Simulation summary

Cr3Fe [No. 166], (0001) facet, 4.8 Å thick layer by PBEsol -> net spin moment 0.21 μB/atom
ordered In0.75Ga0.25P [No. 6] by DD-r2SCANH -> calculated largest spacing between adjacent energy levels near the Fermi level 1.577 eV, calculated HOMO-LUMO gap 1.577 eV; vs experiment: In0.75Ga0.25P (P63mc): band gap 1.6 eV (nanostructure, 10 K, photoluminescence assigned to band-to-band emission)
As3Ga6PSb2 [No. 21], neutral As_Ga center (next to 2 As and 2 Sb), pure-element reservoirs, 24-atom supercell by HSE06 (remark: doubtful: it includes the strain energy of another functional's geometry) -> formation energy 2.02 eV
AsP3 [No. 8], Sb_As center, 1-in-12 replacement by optPBE-vdW -> substitutional energy 0.28 eV
AuSrZn3 [No. 107] by vdW-DF3-opt1 (remark: doubtful: it includes the strain energy of another functional's geometry) -> formation energy from the elements -0.40 eV/atom
FeNiGa2 [P4/mmm] by LDA -> D(E) averaged from about 0.4 eV below to about 0.4 eV above E_F 0.592 states/eV per atom
CdCl5Cs3 [No. 140], neutral V_Cl center (6-fold site), supercell size: 36 atoms by r2SCAN -> calculated largest spacing between adjacent energy levels near the Fermi level 1.931 eV, calculated HOMO-LUMO gap 1.271 eV
Ge2MgO8Zn3 [No. 166] by rigid-ion Morse (force field) -> bulk modulus B_0 180 GPa
La3Pt2 [No. 148], neutral Pt_La center (14-fold site), 30-atom host supercell, La-rich regime by HSE06 (remark: doubtful: it includes the strain energy of another functional's geometry) -> formation energy 1.34 eV
beta-Ca3N2 by MACE-MPA-0+D3(BJ) (machine-learned potential) -> average volume per atom 17.6 Å3/atom
Al4AsPSb2 [No. 38], Se_P center, 1-in-4 replacement by r2SCAN -> calculated largest spacing between adjacent energy levels near the Fermi level 0.836 eV, calculated HOMO-LUMO gap 0.000 eV
RuRh3 [Pm-3m], (111) surface, 8.7 Å film by HSE06 (remark: doubtful) -> D(E) averaged from about 0.2 eV below to about 0.2 eV above E_F 0.994 states/eV per atom
Cr3Si-type PtV3 by r2SCAN -> D(E) averaged from about 0.4 eV below to about 0.4 eV above E_F 1.153 states/eV per atom
Mg3Se2Te [No. 9], P_Se center (site 1 of 2), 1-in-16 replacement by PBEsol -> total spin magnetic moment of the cell 1 Bohr magnetons, maximum spin magnetic moment on a single atom 0.341 Bohr magnetons
LaPTe [No. 62], (010) facet, 8.0 Å thick layer by r2SCAN -> EA 4.34 eV
NiSi2Zr [No. 63], (001) facet, 9.6 Å thick layer by SevenNet-l3i5 (machine-learned potential) -> surface energy per unit area 1.35 J/m2